Computed values

According to MACE-MPA-0+D3(BJ) (machine-learned potential), hexagonal Al3Ga2B3N8 (#187) has a volume of 11.7 Å³/atom.
At the r2SCAN level, monoclinic Cu4PtRh3 (#10) shows a shortest distance from Cu to its first shell of neighbours of 2.550 Å and a longest distance from Cu to its first shell of neighbours of 2.697 Å.
At the rev-vdW-DF2 level, W2MoSe4Te2 (P3m1) (+0.75% biaxial strain in the (0001) plane) shows a volume of 23.1 Å³/atom.
According to TASK, NaMnO2 (P-1) has a net moment of 0.00 μB/atom.
According to DD-RSH-CAM, orthorhombic Zn3Hg2MgS6 (#25) (at 2 gigapascals) has a calculated smallest direct gap of 2.429 eV.
At the HSE06 level, rhombohedral Cu2Fe3 (#166) (remark: not the ground state) shows a density of states within about 0.2 eV of the Fermi level of 0.418 states/eV per atom, a spin polarisation near the Fermi level of -50.60 % and a largest spin moment on one atom of 3.006 μB.
At the vdW-DF-C09 level, tetragonal Au2KP (#122) ((001) biaxial strain, ε = +1.5%) shows a mean electron mass of 0.19 m_e.
According to HSE06, hexagonal Al3MnZr3Si2 (#189) has an energy of formation of -0.48 eV/atom.
According to r2SCAN+D3(BJ), trigonal Hf3Br2Cl4 (#156) has a calculated band gap of 0.77 eV.
At the GFN1-xTB (tight binding) level, rhombohedral Pb7SSe5Te (#160) (-1.5% uniaxial strain parallel to [0001]) shows a volume of 26.2 Å³/atom.
According to PBEsol, tetragonal Pd9Co2Mn (#123) (remark: without LO-TO splitting) has a top optical phonon of 233 cm-1.
At the optPBE-vdW level, orthorhombic Ga2AuAgSe4 (#40) (remark: doubtful: it includes the strain energy of another functional's geometry) shows an energy of formation of -0.30 eV/atom.
According to PET-MAD-S 1.6 (machine-learned potential), K3RbMgP2 (R3m) has a volume of 37.8 Å³/atom.
At the r2SCAN level, orthorhombic AlPtLaGe (#63) (+2% uniaxial strain parallel to [010]) shows a longest distance from Ge to its first shell of neighbours of 2.573 Å and a mean transverse strain of -0.782 %.
According to r2SCAN, rhombohedral AlGa4PN6 (#146) has a mean electron mass of 0.49 m_e.
According to optPBE-vdW, tetragonal RuTa3 (#123) ((001) biaxial strain, ε = +0.75%) has a volume of 17.3 Å³/atom.
According to r2SCAN+D3(BJ), monoclinic TaNaI6 (#12) ((010) biaxial strain, ε = -1%) has a volume of 38.3 Å³/atom.
At the PBEsol level, orthorhombic SnMoV2 (#40) shows a reflectance at 589 nm of 61.65 %, a refractive index at 589 nm of 3.864, an extinction coefficient at 589 nm of 4.080, a refractive index at 193 nm of 1.654 and an extinction coefficient at 193 nm of 2.043.
At the PBEsol+D3 level, parawollastonite-type CdSiO3 (+2% uniaxial strain parallel to [010]) shows a mean electron mass of 0.37 m_e.
According to r2SCAN, Ca2Ag2Ni7Au (Pm) has a density of states within about 0.4 eV of the Fermi level of 0.977 states/eV per atom.
According to PBEsol, tetragonal IrMn5 (#123) (remark: doubtful) has a volume of 11.7 Å³/atom.
According to PBEsol, orthorhombic Ni5CuCo6 (#71) has a net moment of 1.09 μB/atom.
At the PBEsol level, rhombohedral TiCaH6 (#148) shows a lowest optical phonon at the zone centre (negative if imaginary) of -1241 cm⁻¹, a refractive index at 193 nm of 1.349 and an extinction coefficient at 193 nm of 1.007.
According to r2SCAN, hexagonal LiCaP (#194) has a mean electron mass of 0.52 m_e.
At the SevenNet-l3i5 (machine-learned potential) level, rhombohedral Cd4Ni2Pt (#166) (remark: without LO-TO splitting) shows a top optical phonon of 189 cm-1.
According to WC, Ir3Au5 (P4/mmm) has a density of states within about 0.2 eV of the Fermi level of 1.276 states/eV per atom.
According to r2SCAN+D3(BJ), triclinic C7H9NO6S (#2) (at 1.5 gigapascals) has a lattice constant a of 4.932 Å, a lattice constant b of 7.241 Å, a lattice constant c of 11.73 Å, a density of 1.876 g/cm³, a mean distance to the nearest neighbour of 1.161 Å and a shortest distance from S to its first shell of neighbours of 1.447 Å. In the lab, C7H9NO6S (P-1) shows a = 5.206, b = 7.577, c = 11.837 Å (single crystal, 293 K, single-crystal X-ray diffraction, on the paper's own axes).
According to MACE-MPA-0 (machine-learned potential), Mg6Co2Ag (P-3m1) has an elastic constant C44 of 17.12 GPa, a Poisson's ratio (Hill average) of 0.336, a longitudinal speed of sound in a polycrystal of 4.735 km/s, a transverse speed of sound in a polycrystal of 2.355 km/s and an elastic Debye temperature of 303.8 K.
According to PET-OMat-S (machine-learned potential), cubic InLu3C (#221) ((110) biaxial strain, ε = -0.8%) has a volume of 21.6 Å³/atom.
According to WC, cubic RhHfLiGe (#216) (remark: doubtful) has a hole mass (harmonic mean over directions) of 0.633 m_e.
At the r2SCAN+D3(BJ) level, triclinic C12H16Cl2AuN4O2 (#2) (at 2 gigapascals) shows a longest distance from Cl to its first shell of neighbours of 2.601 Å and a change in volume of -10.14 %.
At the PBEsol level, cubic Cu2YAl (#225) shows a volume of 16.2 Å³/atom.